[WC] tetragonal Ni3Au2Zn3 in P-4m2 (remark: doubtful: it includes the strain energy of another functional's geometry): formation enthalpy = -0.15 eV per atom
[r2SCAN meta-GGA] tetragonal Fe7Co in I4/mmm: a = 4.027 Å, unit cell dimension c = 11.43 Å
[r²SCAN+SOC] rhombohedral TaNb2WS8 in R3m, Vac_S× defect (site 6 of 8), simulation box of 36 atoms: density of states within about 0.4 eV of the Fermi energy = 0.463 states/eV per atom
[r²SCAN+SOC] orthorhombic ordered Zr0.5Ti0.5TaN2 in Pmm2, Vac_N× defect (next to 3 Ta, 1 Ti and 2 Zr), simulation box of 32 atoms: density of states within about 0.4 eV of the Fermi energy = 0.360 states/eV per atom
[HSEsol] orthorhombic ScPoBr in Pmmn, freestanding sheet, 1 ML: calculated VBM–CBM gap = 0.88 eV
[SG4] tetragonal CaRh2GaGe(100) surface in I4mm, 4.2 Å thick film: workfunction = 4.00 eV
[DFT (PBEsol)] hexagonal NbRuGe(11-20) surface in P-6m2, 4.2 Å thick film (remark: doubtful): density of states within about 0.2 eV of the Fermi energy = 0.915 states/eV per atom
[HSE06 hybrid DFT] tetragonal ordered Ag3Ta0.5Nb0.5S4 in P-4m2, Nb_Ag× defect (site 2 of 3), 32-atom host supercell, chemical potentials taken from the elemental phases (remark: doubtful: it includes the strain energy of another functional's geometry): formation energy E_f = 0.18 eV
[rVV10] Be2H3BO5 in P1, neutral Be vacancy (site 1 of 2), 33-atom cell: total spin magnetic moment of the cell = 2 Bohr magnetons, largest on-site spin moment = 0.287 Bohr magnetons
[r2SCAN meta-GGA] Mo4GaSe8 in F-43m: a = 10.24 Å [observed: a = 10.202 Å (300 K, diffraction)]
[HISS] tetragonal Hf2RhAu3 in P4mm: calculated VBM–CBM gap = 0.00 eV
[DFT (PBEsol)] Ti2Te in I4/mmm, Zr substituting for Ti, 1 in 18: energy of substitution = 0.14 eV
[HSE06 hybrid DFT] tetragonal Mg2AgGa8 in P4/mmm, Ag_Ga× defect (site 2 of 3), simulation box of 33 atoms: density of states within about 0.4 eV of the Fermi energy = 0.309 states/eV per atom
[r²SCAN+SOC] hexagonal CsZnAs(11-20) surface in P-6m2, 4.2 Å thick film: surface energy per unit area = 0.30 J/m^2
[r²SCAN+D3(BJ)] ZnAl2SeTe3 in P1, neutral Se-on-Al antisite (site 1 of 2), 35-atom cell: total spin magnetic moment of the cell = 1 Bohr magnetons, largest on-site spin moment = 0.229 Bohr magnetons
[r²SCAN+SOC] monoclinic Ag4Zn(110) surface in C2/m, 10.2 Å thick film (remark: doubtful: it includes the strain energy of another functional's geometry): surface energy per unit area = 1.14 J/m^2